Simulation summary

With optB86b-vdW, we obtain for MgPb4S5 in R-3m (remark: doubtful: it includes the strain energy of another functional's geometry) a ΔHf of -0.84 eV/atom.

Calculations on NbTaSi in Fmmm with hybrid DFT (HSE06) yield a cell volume per atom of 16.1 A^3/atom.

Calculations on RbYS2 in P63/mmc with SCAN yield a cell volume per atom of 27.2 A^3/atom. When RbYS2 (R-3m) is measured, the volume is 26.95 Å³/atom (302 K, diffraction).

Calculations on Al2AgCu5 in P4/mmm with HISS+SOC yield a mean density of states in a window of roughly ±0.2 eV centred on EF of 0.221 states/eV per atom.

With DFT (PBEsol), we obtain for Ba4LiB3N6 in Im-3m (remark: without LO-TO splitting) an ω_max(Γ) of 1625 cm⁻¹.

With DFT (PBEsol), we obtain for CdBaH2O2F2 in Pm a static dielectric constant of 12.6.

Calculations on ZnS (zinc sulfide) in P3m1 (-1.5% biaxial (10-10) strain at constant perpendicular cell length) with hybrid DFT (HSE06) yield a calculated E_gap of 3.45 eV. As measured, unstrained ZnS (zincblende, F-43m) has a band gap of 3.68 eV (300 K).

With OFR2, we obtain for VCsOBrCl3 in P1 (under biaxial strain of +2% in the (100) plane) a calculated E_gap of 1.09 eV.

With DFT (r2SCAN), we obtain for Ba2Au2CoO2Se2 in I4/mmm (remark: doubtful) a ΔHf of -1.34 eV/atom.

Calculations on ZnCd5MgTe7 in R3m with DFT (PBEsol) yield a Debye temperature from elastic constants of 168.3 K.

Calculations on tetragonal SrHfO3 in I4/mcm (+2% biaxial strain in the (001) plane) with rMS-RPBEl yield a strain energy per atom of 9.500 meV atom⁻¹ and a ⟨σ∥⟩ (tension positive) of 5.573 GPa.

Calculations on Rh2TiHfBa2P4 in C222 with AM05 yield a cell volume per atom of 20.6 A^3/atom.